Zn2GeO4 (R-3) was studied in revPBE, where its lattice parameter along the a axis equals 14.573 angstrom and its c lattice constant equals 9.729 angstrom. Measurements on it find a = 14.19, c = 9.46 Å (R-3).
Ba4Ge3S9Cl2 (P63) was studied in r2SCAN meta-GGA, where its lattice parameter along the a axis equals 9.894 angstrom and its c lattice constant equals 12.165 angstrom. Experiment gives Ba4Ge3S9Cl2 (P63) a = 9.82, c = 12.054 Å (293 K, diffraction).
CdP4 (P2_1/c, monoclinic) was studied in DFT (PBE), where its lattice parameter along the a axis equals 5.325 angstrom, its b-axis length equals 5.207 angstrom, its c lattice constant equals 7.713 angstrom and its interaxial angle β equals 99.23 degrees. Experiment gives it a = 5.27, b = 5.19, c = 7.66 Å (X-ray diffraction, on the paper's own axes).
HgIn2Se4 (I-4, tetragonal) was studied in DFT (PBE), where its lattice parameter along the a axis equals 6.015 angstrom and its c lattice constant equals 11.805 angstrom. As measured, it has a = 5.764, c = 11.8 Å.
α-Bi2O2(SeO3) (Aem2) was studied in r²SCANh, where its lattice parameter along the a axis equals 11.496 angstrom, its b-axis length equals 16.343 angstrom and its c lattice constant equals 5.488 angstrom. Experimentally, it has a = 11.425, b = 16.244, c = 5.487 Å (293 K, diffraction, on the paper's own axes).
Na2Ti6O13 (C2/m, monoclinic) was studied in HSE06 hybrid DFT, where its lattice parameter along the a axis equals 15.111 angstrom, its c lattice constant equals 9.162 angstrom and its interaxial angle β equals 99.10 degrees.
Within optB88-vdW, 2H-SnS2 (P-3m1, trigonal) is found to have a lattice parameter along the a axis of 3.710 angstrom and a c lattice constant of 5.908 angstrom. Experiment gives SnS2 (P-3m1) a = 3.649, c = 5.902 Å (single crystal, grown by chlorine vapor transport, 730-680 C, X-ray diffraction).
Within optB88-vdW, ZrCl4 (P2/c, monoclinic) is found to have a lattice parameter along the a axis of 6.309 angstrom, a b-axis length of 7.367 angstrom, a c lattice constant of 6.231 angstrom and an interaxial angle β of 109.07 degrees. Experimentally, ZrCl4 (P2/c) has a = 6.361, b = 7.407, c = 6.256 Å (X-ray diffraction, on the paper's own axes).